OFR2 predicts that BaCaLa₂O₅ [Immm] has an electron effective mass of 0.78 m₀.
r²SCAN predicts that HfMnPdRh [F4̄3m] has a DOS within ~0.2 eV of EF of 0.629 states/eV per atom, an average Fermi velocity of 5.069 10⁵ m/s, a DOS spin polarization near EF of 3.58 % and a maximum local spin moment of 4.252 μB.
GGA-PBEsol predicts that HfTi4ZrN6 [P4/mmm] has an E_form of -1.87 eV per atom.
PET-OMAD-S (machine-learned potential) gives GeSi2 [I-4m2] (-1.2% uniaxial strain along [001]) a cell volume per atom of 20.7 Å^3/atom.
MACE-MPA-0 (machine-learned potential) predicts that TaMnRh2 [P4/mmm] (remark: without LO-TO splitting) has an ω_max(Γ) of 217 cm-1.
r2SCAN+SOC gives Cs₂K₃NaH₄F₂ [C2] (+1.5% biaxial strain parallel to (001), zero out-of-plane strain) a strain-induced change in total energy of 1.317 meV/atom and a half-trace of the in-plane stress tensor (compression negative) of 0.583 GPa.
MACE-MPA-0 (machine-learned potential) predicts that SnNbAsO₆ [P312] has a cell volume per atom of 12.4 Å^3/atom.
PET-OMat-S (machine-learned potential) predicts that MgTaCo₂ [P4/mmm] (+1.6% biaxial strain parallel to (001), zero out-of-plane strain) (remark: without LO-TO splitting) has an ω_max(Γ) of 278 cm-1.
GGA-PBEsol predicts that BaLuAgSe3 [Cmcm] has an E_form of -1.52 eV per atom.
rVV10 gives CaICl [C2/m] an E_form of -2.30 eV per atom.
M06-2X gives Mg₂SiGeAs₄ [I4̄] a computed min. direct gap of 3.840 eV.
r²SCAN predicts that GeO₂ [Ima2] (uniaxial [100] strain of +2%) has a cell volume per atom of 19.0 Å^3/atom. In experiments on unstrained GeO2 (P42/mnm), the volume is 9.23 Å³/atom (diffraction).